## Zn4Se3Te in R3m
mBJ results
calculated smallest direct gap: 1.802 eV

## SrAg2Se2 in P-3m1
HSE06 results
calculated smallest direct gap: 1.495 eV

## KBC in P63/mmc
HSEsol results
calculated smallest direct gap: 1.565 eV

## Ba2ZnH6 in P-3m1, +2.4% biaxial strain in the (0001) plane, other dimensions held
LDA results
calculated smallest direct gap: 1.206 eV

## Al7P5As2 in R3m
DD-r2SCANH results
calculated smallest direct gap: 3.255 eV

## Be3HgTe4 in P-43m
LDA results
calculated smallest direct gap: 0.945 eV

## Sr2GaNbO6 in I4/m
r2SCAN results
calculated smallest direct gap: 3.904 eV
experiment: band gap = 3.8 eV (powder, diffuse reflectance)

## K2ZnS2 in Ibam
DD-RSH-CAM results
calculated smallest direct gap: 4.882 eV
experiment: band gap = 3.9 eV (powder, diffuse reflectance)

## GaSeH in P1
evGW0@r2SCAN results
calculated smallest direct gap: 3.119 eV

## ScGaAlN3 in I4mm
rev-vdW-DF2 results
calculated smallest direct gap: 0.825 eV

## BeNaAgSiSe4 in I-4, -1.6% strain applied along the [110] axis
r2SCAN results
calculated smallest direct gap: 2.193 eV

## rutile GeO2 in P42/mnm, uniaxial [001] strain of +2%, laterally clamped
AM05 results
calculated smallest direct gap: 1.291 eV
experiment: unstrained GeO2 (rutile, P42/mnm): band gap = 4.68 eV (10 K, optical absorption)

## AgCu2VSe4 in P-42m
r2SCANh results
calculated smallest direct gap: 1.881 eV

## YLu2F3Br6 in C2/m, +1% strain applied along the [001] axis
r2SCAN+SOC results
calculated smallest direct gap: 4.299 eV

## Bi3S3O2 in I4/mmm, -1.5% uniaxial strain along [100]
LDA results
remark: doubtful: the gap is so narrow that the bands may be crossed or inverted
calculated smallest direct gap: 0.185 eV

## KLi2Bi in Pmmn
r2SCAN results
calculated smallest direct gap: 0.782 eV